evGW@r2SCAN gives rhombohedral Mg$_2$SnGeS$_6$ (space group R3, rhombohedral) a calculated E$_g$ (direct) of 2.731 eV.
DFT-PBEsol predicts that tetragonal In$_2$Al$_2$SbAs$_3$ (space group P$\bar{4}$m2, tetragonal) has a calculated E$_g$ (direct) of 0.280 eV.
evGW0@r2SCAN predicts that triclinic InSeH (space group P1, triclinic) has a calculated E$_g$ (direct) of 2.492 eV.
HSE12 gives cubic MgTe (space group F$\bar{4}$3m, cubic) (+2% strain applied along the [001] axis) a calculated E$_g$ (direct) of 3.468 eV. In the lab, unstrained MgTe (F-43m) shows a band gap of 3.5 eV (quoted in the Experimental column of Table 1).
DFT-HSE06 gives orthorhombic Ga$_3$AlN$_4$ (space group Amm2, orthorhombic) (+1.5% strain applied along the [001] axis) a calculated E$_g$ (direct) of 3.448 eV. Experiment gives Ga3AlN4 (alloy, P63mc) a band gap of 3.95 eV (film, 106 nm, 300 K, spectroscopic ellipsometry).
HSE06+D3 gives epsilon-InSe (space group P-6m2) (+2.25% shear strain between [1-100] and [0001]) a calculated E$_g$ (direct) of 1.224 eV, a strain energy per atom of 0.284 meV atom⁻¹ and a shear stress component of 0.139 GPa. Measurements on unstrained InSe (P-6m2) find a band gap of 1.31 eV (4 K, near-band-edge photoluminescence peak).
DFT-HSE06 gives tetragonal AuCu$_2$PS$_4$ (space group I$\bar{4}$2m, tetragonal) a calculated E$_g$ (direct) of 2.025 eV.
SCAN predicts that Na2SrPbBr6 (space group R3) has a calculated E$_g$ (direct) of 4.283 eV.
TASK gives rhombohedral RbCl (space group R3m, rhombohedral) a calculated E$_g$ (direct) of 8.281 eV. Measurements on RbCl (Fm-3m) find a band gap of 8.3 eV.
DFT-r2SCAN gives rhombohedral F (space group R$\bar{3}$m, rhombohedral) (at 4 GPa) (remark: doubtful: the result may owe much to the strain of another method's geometry) a calculated E$_g$ (direct) of 2.920 eV.
DFT-PBEsol predicts that monoclinic GaAl$_2$As$_2$Bi (space group Cm, monoclinic) (remark: doubtful: the gap is so narrow that the bands may be crossed or inverted) has a calculated E$_g$ (direct) of 0.093 eV.
SCAN+rVV10 gives monoclinic In$_2$O$_3$ (space group C2/m, monoclinic) (+3% strain applied along the [100] axis) a calculated E$_g$ (direct) of 1.279 eV. In experiments on In2O3 (Ia-3), the optical gap is 3.75 eV (direct, undoped).
DFT-HSE06 predicts that BaSnBiTaO6 (space group Cm, monoclinic) has a calculated E$_g$ (direct) of 3.567 eV.
DFT-HSE06 gives CuZnInSe3 (space group Cm) a calculated E$_g$ (direct) of 0.962 eV.
DFT-HSE06 predicts that trigonal Ba$_2$SrAs$_2$ (space group P$\bar{3}$m1, trigonal) has a calculated E$_g$ (direct) of 1.220 eV and an orientationally averaged effective hole mass (harmonic average) of 0.393 m₀.
M08-HX predicts that rhombohedral InGa$_2$AlAs$_4$ (space group R3m, rhombohedral) has a calculated E$_g$ (direct) of 3.548 eV.
DFT (LDA) predicts that tetragonal Ca$_2$AgInTe$_4$ (space group I$\bar{4}$2m, tetragonal) has a calculated E$_g$ (direct) of 1.182 eV.
DD-r2SCANH predicts that trigonal GaSc$_4$InN$_6$ (space group P3m1, trigonal) has a calculated E$_g$ (direct) of 2.165 eV.
DFT-HSE06 predicts that monoclinic MgMoSe$_4$ (space group C2/c, monoclinic) ((010) in-plane biaxial strain of +3%, no out-of-plane cell relaxation) has a calculated E$_g$ (direct) of 0.718 eV.
DFT (LDA) gives cubic TiIrAs (space group F$\bar{4}$3m, cubic) (at the lattice parameters of TiCoAs) a calculated E$_g$ (direct) of 2.013 eV.
r2SCANh+SOC predicts that monoclinic CdZn$_3$Hg$_2$S$_5$Se (space group Cm, monoclinic) has a calculated E$_g$ (direct) of 1.421 eV.
GFN1-xTB (tight binding) predicts that trigonal B$_4$N$_2$PAs (space group P3m1, trigonal) (at 6 GPa) has a calculated E$_g$ (direct) of 0.493 eV.
DFT-PBEsol gives Sr2Mn2OTe2F2 (space group I4/mmm) (-1.5% uniaxial strain along [110]) a calculated E$_g$ (direct) of 0.661 eV.
DFT (LDA) predicts that rhombohedral Sn$_3$NO$_4$F$_3$ (space group R3, rhombohedral) has a calculated E$_g$ (direct) of 1.262 eV.
DD-RSH-CAM gives 3R-CuAlO$_2$ (-1% isotropic strain within the (11$\bar{2}$0) plane) a calculated E$_g$ (direct) of 5.129 eV.
DFT-PBEsol gives stannite-type Cu$_2$HgSiTe$_4$ (remark: doubtful: the gap is so narrow that the bands may be crossed or inverted) a calculated E$_g$ (direct) of 0.053 eV.
DD-RSH-CAM predicts that orthorhombic HfO$_2$ (space group Pca2$_1$, orthorhombic) (-1% isotropic strain within the (100) plane) has a calculated E$_g$ (direct) of 7.376 eV. In experiments on unstrained HfO2 (phase not stated), the smallest direct gap is 5.9 eV.
DD-r2SCANH+SOC predicts that rhombohedral KNa$_4$Br$_5$ (space group R$\bar{3}$m, rhombohedral) has a calculated E$_g$ (direct) of 7.066 eV.
DFT-PBEsol predicts that GePb2Si2C4Sn (space group P1) (-1% uniaxial strain along [001]) has a calculated E$_g$ (direct) of 0.610 eV.
mBEEF gives LiScSTe (space group P3m1) (on the lattice of LiLuSTe) a calculated E$_g$ (direct) of 1.868 eV.
OFR2 predicts that tetragonal BeZn$_3$Te$_4$ (space group I$\bar{4}$2m, tetragonal) (+1% isotropic strain within the (001) plane) has a calculated E$_g$ (direct) of 1.997 eV.
DFT-HSE06 gives monoclinic LiAg$_2$La$_3$O$_6$ (space group C2/m, monoclinic) a calculated E$_g$ (direct) of 4.370 eV.